K2Ge2O5 (#9) was studied in r²SCAN+rVV10, where its mean atomic volume equals 17.2 Å3/atom.
Within DFT (PBEsol), TlSrLi (#194) is found to have a mean atomic volume of 28.4 Å3/atom.
Mg4YbS5 (#166) was studied in r2SCAN meta-GGA, where its mean atomic volume equals 18.5 Å3/atom.
Within r2SCAN meta-GGA, Li3MgPd2Si2 (R3m) is found to have a mean atomic volume of 13.6 Å3/atom.
Cs2BiReO6 (C2/c) was studied in r2SCAN meta-GGA, where its mean atomic volume equals 25.1 Å3/atom.
CuSrSi (#187) was studied in r2SCAN meta-GGA, where its mean atomic volume equals 22.6 Å3/atom.
Ti2ZnCaO6 (#105) was studied in r2SCAN meta-GGA, where its mean atomic volume equals 10.5 Å3/atom.
Within r2SCAN meta-GGA, BiZnO3 (R-3) (no spin) is found to have a mean atomic volume of 13.8 Å3/atom.
AlScZn3O6 (#160) was studied in r2SCAN meta-GGA, where its mean atomic volume equals 11.2 Å3/atom.
Within r2SCAN meta-GGA, Sc2N (R-3m) is found to have a mean atomic volume of 16.0 Å3/atom.
Measurements on AgBr (Fm-3m) find a volume of 24.04 Å³/atom (diffraction). B1 AgBr was studied in r²SCAN+rVV10, where its mean atomic volume equals 23.6 Å3/atom.
ZrOSe (P4/nmm) was studied in r²SCAN+rVV10, where its mean atomic volume equals 14.9 Å3/atom.
Within r2SCAN meta-GGA, NaMgP (P4/nmm) is found to have a mean atomic volume of 21.3 Å3/atom.
Y4NiCu3Si4 (Pm) was studied in r2SCAN meta-GGA, where its mean atomic volume equals 17.7 Å3/atom.
Within r²SCAN+rVV10, Ba2W3As3 (P-6m2) is found to have a mean atomic volume of 24.0 Å3/atom.
Within r2SCAN meta-GGA, TcReTi (#164) is found to have a mean atomic volume of 14.7 Å3/atom.